Computed values

NiFeB2 [Pmn2_1, #31], -1% (001) biaxial strain by DFT (LDA) → calculated band gap Eg 0.00 eV
WZ gallium arsenide by rSCAN → ΔEf -0.45 eV/atom [lab value: GaAs (F-43m): formation enthalpy -71 kJ/mol (298 K)]
ordered CdS0.5Se0.5 [P4/mmm, #123], +0.8% [001] uniaxial strain by MACE-MPA-0 (machine-learned potential) → lowest q = 0 optical phonon frequency ν_opt (minus sign if imaginary) 34.54 cm-1
B20 nickel monosilicide [P2_13, #198], +2.4% (001) biaxial strain by PW91 → electronic DOS in a window of about ±0.2 eV centered on the Fermi energy 0.312 states/eV per atom
LiScH2F2 [R3m, #160] by optB88-vdW (remark: doubtful) → electron band mass 3.81 m₀
strontium oxide [P6_3/mmc, #194], initial space group P63/mmc by DFT-PBEsol → ΔEf -2.76 eV/atom [lab value: SrO (Fm-3m): formation enthalpy -592 kJ/mol (298 K, Kubaschewski thermochemical tables)]
ordered Zr0.5Ti0.5N [P4/mmm, #123] by DFT (LDA) (remark: doubtful: it includes the strain energy of another functional's geometry) → relative energy E_rel (reference: C2/m structure) 27.68 meV per atom
willemite-II Si3N4 [I-43d] by PBE+D3(BJ) → relative energy E_rel (reference: P63/m structure) 74.45 meV per atom
titanium tribromide, sheet by DFT (LDA) → calculated band gap Eg 0.00 eV
ZnSiN2 [R3m], -2.25% uniaxial strain along [11-20] by PET-OMAD-S (machine-learned potential) (remark: without LO-TO splitting) → highest optical phonon frequency at Γ 1001 cm-1
CuAg2Mo2 [I4mm, #107], +4.5% shear, axes [100] and [001] by DFT-PBE → electronic DOS in a window of about ±0.2 eV centered on the Fermi energy 0.769 states/eV per atom, strain energy 7.998 meV per atom, shear stress 3.654 GPa
Sn2InAg [P-6m2, #187] by DFT-PBEsol → V/N 25.2 A^3/atom
GeIn2Te4, sheet, in-plane εxx = εyy = +1.5% by PET-MAD-S 1.6 (machine-learned potential) → strain energy 3.696 meV per atom, mean normal membrane stress (tension positive) 1.716 N/m
2H-YCuO2 [P63/mmc] by r2SCAN+rVV10 → electron band mass 0.75 m₀
cadmium metastannate [C2/m, #12] by DFT-PBEsol → electron band mass 0.19 m₀
CrPdAsO4 [C2/c, #15] by PBE+U → ΔEf -1.42 eV/atom
Co3SeSn2Te [R3m, #160], -4.5% (10-10) biaxial strain by DFT-PBEsol → magnetization M 0.07 μ_B/atom
AlCuRu [Imma, #74] by PET-OMat-S (machine-learned potential) → compression modulus 168 GPa
MgGe2WO5 [P3m1, #156], at 0.5 GPa by optB86b-vdW (remark: doubtful) → electronic DOS in a window of about ±0.2 eV centered on the Fermi energy 0.371 states/eV per atom
ordered Sn0.5Ge0.5 [R-3m, #166], +1.5% [11-20] uniaxial strain by DFT-PBE → cell parameter a 4.392 Å, c-axis length 21.45 Å, calculated density 5.269 g/cm³, mean distance to the closest neighbouring atom 2.596 Å, shortest Ge–neighbor distance in the first coordination shell 2.502 Å, largest Ge–ligand distance in the first coordination shell 2.701 Å
hexagonal magnesium diboride by DFT (r2SCAN) → elastic stiffness coefficient c13 39.06 GPa, elastic stiffness coefficient c33 276.9 GPa, elastic stiffness coefficient c44 75.38 GPa, Poisson's ratio from the Hill-averaged bulk and shear moduli 0.173, longitudinal sound speed in the polycrystalline material 11.06 km s⁻¹, transverse acoustic velocity vT in polycrystalline form 6.954 km s⁻¹ [lab value: Poisson's ratio 0.181 (ceramic, resonant ultrasound spectroscopy)]
ordered Sc0.5Ga0.5N [R-3m, #166], +1% biaxial (10-10) strain at constant perpendicular cell length by DFT (r2SCAN) → calculated direct band gap 3.144 eV
calcite-type gallium borate, +1.2% (0001) biaxial strain by DFT (r2SCAN) (remark: doubtful) → directionally averaged hole effective mass (harmonic mean) 1.467 m₀
LuPO4 [P6222], on the lattice of CePO4 by PBE0 → calculated band gap Eg 7.15 eV [lab value: unstrained LuPO4 (I41/amd): optical gap 8.6 eV (host exciton creation energy)]
Ti2SnSrO6 [P4/mmm, #123] by vdW-DF-C09 → electron band mass 0.59 m₀
ordered AlSe0.5S0.5 [P-6m2, #187], +3% (0001) biaxial strain by HSE06@PBE → calculated band gap Eg 1.82 eV
Sn7Cu3Ni4 [P3m1, #156] by DFT (LDA) → magnetization M 0.02 μ_B/atom
ordered Si0.5Sn0.5 [P6_3/mmc, #194] by DFT-PBEsol → calculated density 5.575 g/cm³, mean distance to the closest neighbouring atom 2.809 Å, cell parameter a 3.770 Å, c-axis length 7.105 Å, smallest separation between any tin atom and another atom 2.809 Å
MgBi2O6 [P42/mnm] by DFT (r2SCAN) → cell parameter a 4.846 Å, c-axis length 9.778 Å, calculated density 7.784 g/cm³, mean distance to the closest neighbouring atom 2.085 Å [lab value: a = 4.826, c = 9.719 Å (powder)]
MgCdZnO3 [P21], -3% biaxial strain in the (001) plane by MACE-MPA-0+D3(BJ) (machine-learned potential) → V/N 13.0 A^3/atom
WCuPb2Se6 [I4/m, #87] by DFT-PBE → electronic DOS in a window of about ±0.2 eV centered on the Fermi energy 0.698 states/eV per atom
Co3IrGeSi3 [R3, #146], at 5 GPa by DFT-PBE → lowest q = 0 optical phonon frequency ν_opt (minus sign if imaginary) 136.2 cm-1